DFT results

O6PbSnSr2 (P21/c), at 4 GPa; PBEsol; volume per atom 13.6 A^3/atom
P2Pd2Sr (P4/mmm); PBEsol; lowest optical-branch frequency at the BZ center (negative for an imaginary mode) 104.3 1/cm; ab-plane electron-phonon resistivity at room temperature 25.59 micro-ohm cm; c-axis resistivity due to electron-phonon scattering at room temperature 29.80 micro-ohm cm; EPC constant λ 0.787; conduction-electron mean free path at room temperature 10.16 nm [lab value: P2Pd2Sr (I4/mmm): electron–phonon coupling constant = 0.42 (single crystal, by McMillan's formula)]
Na2MoO2S2 (C2/c); HSE06 (remark: doubtful: it relaxed to a cell whose proportions differ from the given one's by over 8%; without LO-TO splitting); top zone-centre optical mode 929 1/cm
SrTe3 (P4/mbm); PBEsol; lowest optical-branch frequency at the BZ center (negative for an imaginary mode) 11.17 1/cm
Al2NiRh (P3m1); OFR2; volume per atom 13.4 A^3/atom
Cd3PbSSe3 (Pmm2); OFR2; calculated Eg 0.99 eV
Cu3N (Pm-3m), +1.5% biaxial strain in the (001) plane; HISS; calculated Eg 1.34 eV [lab value: unstrained Cu3N (anti-ReO3, Pm-3m): optical gap = 1.92 eV (UV-vis absorption)]
Ti2NbMoN2 (Imm2), on the lattice of Ti2VMoN2; PBEsol; electrical resistivity at 300 K 65.9 micro-ohm cm
InKO2 (P-3m1); PET-MAD-S 1.6 (machine-learned potential); volume per atom 14.6 A^3/atom
CrO6Sr2W double perovskite (I4/m); PBEsol+DMFT; maximum PM-phase persistent d-shell moment 2.371 Bohr magnetons; largest instantaneous d-electron local moment 2.685 Bohr magnetons
AgCuHfTi (P4mm); PET-OMat-S (machine-learned potential); lowest optical-branch frequency at the BZ center (negative for an imaginary mode) 114.6 1/cm
Ca4Pt (Pm-3m); SCAN; density of states within about 0.2 eV of the Fermi energy 0.625 states/eV per atom
CGeSi8 (R3m); PBEsol (remark: without LO-TO splitting); top zone-centre optical mode 724 1/cm
Mo2SSe3Te2W (Cm); BEEF-vdW; mh* (harmonic average over directions) 1.344 m0; energy relative to the composition-weighted average of WMo2SSe5 and WMo2STe5 in their Cm forms 2.103 meV/atom
Fe7Pt (Im-3m); r2SCAN; magnetization M 2.46 μ_B/atom
Co2MgMn (P4/mmm), -2.25% biaxial strain in the (001) plane; HSE06 (remark: doubtful: it relaxed to a cell whose proportions differ from the given one's by over 8%); magnetization M 1.90 μ_B/atom